{"compound": "19H-silicon carbide", "experiment": "volume 10.34 Å³/atom (diffraction)", "method": "PET-OMat-S (machine-learned potential)", "volume [Å³ per atom]": 10}
{"compound": "Al2TaVO8", "space_group": "Cm", "method": "DFT-PBEsol", "formation energy [eV per atom]": -2.8}
{"compound": "trigonal Cs3As5O9", "space_group": "P31m", "method": "DFT-r2SCAN", "computed smallest direct gap [eV]": 3.752}
{"compound": "rhombohedral titanium chromium iron boride (Ti3Cr2Fe2B3)", "space_group": "R-3m", "method": "DFT-PBE", "volume [Å³ per atom]": 12}
{"compound": "tetragonal titanium tungsten oxide (TiWO5)", "space_group": "I4mm", "method": "PET-OMAD-S (machine-learned potential)", "lowest optical phonon at the zone centre (negative if imaginary) [cm⁻¹]": -180.6}
{"compound": "monoclinic cadmium mercury telluride (Cd5HgTe6)", "space_group": "C2/m", "method": "DFT-PBE", "lattice constant a [Å]": 22.60, "lattice constant b [Å]": 4.329, "lattice constant c [Å]": 7.831, "density [g/cm³]": 6.997, "mean distance to the nearest neighbour [Å]": 2.883, "β of the conventional cell [°]": 108.8}
{"compound": "TaCo2", "space_group": "Fd-3m", "system": "-0.5% biaxial strain in the (111) plane", "method": "DFT (LDA)", "density of states within about 0.2 eV of the Fermi level [states/eV per atom]": 1.458, "spin polarisation near the Fermi level [%]": -9.46, "largest spin moment on one atom [μB]": 0.213}
{"compound": "orthorhombic tantalum pentoxide (Ta2O5)", "space_group": "Pmmn", "system": "-0.5% isotropic strain within the (001) plane", "experiment": "unstrained Ta2O5 (Pmmm): volume 12.73 Å³/atom (diffraction)", "method": "CHGNet 0.3.0 (machine-learned potential)", "volume [Å³ per atom]": 14}
{"compound": "rhombohedral Ge5Si9", "space_group": "R3m", "method": "DFT-PBEsol", "remark": "doubtful: the gap is so narrow that the bands may be inverted", "hole mass (harmonic mean over directions) [m_e]": 0.169}
{"compound": "HfTaSi2", "space_group": "P4/mmm", "method": "rev-vdW-DF2", "volume [Å³ per atom]": 18}
{"compound": "ZrGe3O8", "space_group": "Cm", "method": "DFT-PBE", "remark": "doubtful: the result may have an error that comes from the set-up or the analysis", "mean distance from the Ge site to its first shell of neighbours [Å]": 1.918}
{"compound": "tetragonal potassium barium bismuth oxide (KBa4Bi3O)", "space_group": "I4/mcm", "system": "in the KBa4Sb3O lattice", "method": "r2SCAN+D3(BJ)-ATM", "bulk modulus [GPa]": 33}
{"compound": "tetragonal platinum palladium silicide (PtPdSi)", "space_group": "P4/nmm", "method": "DFT-PBE", "volume [Å³ per atom]": 16}
{"compound": "InAl3PAs3", "space_group": "Pm", "system": "-1.6% uniaxial strain along [001]", "method": "PBE+D4", "hole mass (harmonic mean over directions) [m_e]": 0.245}
{"compound": "orthorhombic LiSbS2", "space_group": "Pmmm", "system": "P = 4 GPa", "method": "DFT-PBEsol", "lattice constant a [Å]": 3.350, "lattice constant b [Å]": 3.508, "lattice constant c [Å]": 6.904, "density [g/cm³]": 3.946, "mean distance to the nearest neighbour [Å]": 2.380, "shortest distance from Li to its first shell of neighbours [Å]": 2.327}
{"compound": "alpha-germanium monosulfide", "experiment": "smallest direct gap 1.6 eV (single crystal, room-temperature absorption)", "method": "B3LYP", "computed smallest direct gap [eV]": 2.395}